{"formula": "Cu6Cd5PdAl6S18", "sg": "Cm", "xc": "r2SCANh", "mean atomic volume [Å3/atom]": 20.3}
{"formula": "tripotassium sodium diselenate", "sg": "C2/c", "xc": "r²SCAN", "mean atomic volume [Å3/atom]": 15.8, "expt.": "volume 15.99 Å³/atom (diffraction)"}
{"formula": "Ba2SrNdRu2Ta2O12", "sg": "P4_2/nnm", "xc": "r²SCAN", "mean atomic volume [Å3/atom]": 13.0}
{"formula": "Mg6GeTe8", "sg": "Imm2", "xc": "r2SCAN+rVV10", "mean atomic volume [Å3/atom]": 33.5}
{"formula": "LiLa2FeO6", "sg": "R-3", "xc": "r2SCAN+U", "mean atomic volume [Å3/atom]": 11.3}
{"formula": "Hf4Zr3SbO16", "sg": "P1", "xc": "r²SCAN", "mean atomic volume [Å3/atom]": 11.5}
{"formula": "Cu2NiAlS4", "sg": "P-42m", "xc": "r²SCAN", "mean atomic volume [Å3/atom]": 17.8}
{"formula": "Ag16Cd7Mn2Sn7Te24S6I2", "sg": "Cm", "xc": "r2SCAN+rVV10", "mean atomic volume [Å3/atom]": 31.2}
{"formula": "Ca4SnS5", "sg": "C2/m", "xc": "r²SCAN", "mean atomic volume [Å3/atom]": 23.6}
{"formula": "Y12O12(CN2)4TeSe", "sg": "P2_1/m", "xc": "r²SCAN", "mean atomic volume [Å3/atom]": 15.1}
{"formula": "FeCoBe2", "sg": "I4/mmm", "xc": "r²SCAN", "mean atomic volume [Å3/atom]": 9.5}
{"formula": "NaAlS2", "sg": "R-3m", "xc": "r2SCAN+rVV10", "mean atomic volume [Å3/atom]": 17.7}
{"formula": "CdMo4S8", "sg": "P6_3/mmc", "xc": "r²SCAN", "mean atomic volume [Å3/atom]": 24.2}
{"formula": "Mn2SiN3", "sg": "Cmc2_1", "xc": "r²SCAN", "mean atomic volume [Å3/atom]": 10.7}
{"formula": "Ir2Be", "sg": "P-3m1", "xc": "r2SCAN+rVV10", "mean atomic volume [Å3/atom]": 12.4}
{"formula": "Ce6NbO12", "sg": "R-3", "xc": "r²SCAN", "mean atomic volume [Å3/atom]": 15.2}